DFT results

| formula | space group | functional | cell volume per atom [Å³ per atom] | lab value |
|---|---|---|---|---|
| MnP-type IrSi | Pnma | SCAN | 13.9 | volume 13.99 Å³/atom (diffraction) |
| Sc5Pb3 | P63/mcm, No. 193 | revPBE | 25.2 | volume 23.90 Å³/atom (diffraction) |